Simulation summary

CdI2-type MgBr2 (P-3m1, no. 164), at a (0001) biaxial strain of -0.5% / PBE+D3(BJ) / calculated widest band gap in the vicinity of the Fermi level: 4.465 eV / calculated energy gap between occupied and unoccupied states: 4.465 eV [experimental value: unstrained MgBr2 (P-3m1): band gap 8.2 eV]
monoclinic In2GaAsP2 (Cc, no. 9) / DFT-r2SCAN / mean interatomic distance between gallium and its 4 nearest neighbouring atoms: 2.404 angstrom / mean interatomic distance between indium and its 4 nearest neighbouring atoms: 2.582 angstrom
TiPdSi2 (P21/m), (010) surface, 7.0 Å film / PET-OMat-S (machine-learned potential) / surface energy σ: 1.27 J/m²
trigonal Cu2InScO4 (P-3m1, no. 164), In(Cu)^0, 32-site supercell, all Δμ = 0 relative to the elemental phases / DFT-PBEsol / ΔE_f: 0.36 eV
diamond cubic Si (Fd-3m) / DFT-PBE / cell volume per atom: 20.4 Å³/atom [experimental value: volume 20.02 Å³/atom (298 K, diffraction)]
triclinic Bi2Sb2SeTe5 (P1, no. 1), Bi(Sb)^0 (next to 1 Se and 5 Te), supercell of 30 atoms / DFT-HSE06 / calculated widest band gap in the vicinity of the Fermi level: 0.703 eV / calculated energy gap between occupied and unoccupied states: 0.703 eV
monoclinic In2AlPAs2 (Cm, no. 8) / DFT-PBE / isotropic aggregate V_P: 4.670 km/s / aggregate shear-wave velocity V_S: 2.622 km/s / elastic Debye temperature θ_D: 292.0 K
TlGaSSe, freestanding sheet / SCAN (remark: doubtful) / CBM depth below vacuum: 4.81 eV
CdSe, (110)-cut slab, thickness: approx. 8 Å / DFT-PBE / N(E) within ~0.2 eV of E_F: 0.070 states/eV per atom
tetragonal SrNi2Ge2 (I4/mmm, no. 139) / r2SCAN+rVV10 / N(E) within ~0.2 eV of E_F: 0.597 states/eV per atom
hexagonal InGaSe2 (P63mc, no. 186) / HSE06@PBE / calculated energy gap: 1.06 eV
monoclinic HfZrN2 (C2/m, no. 12) / revPBE (remark: doubtful: it includes the strain energy of another functional's geometry) / formation energy from the elements: -1.78 eV per atom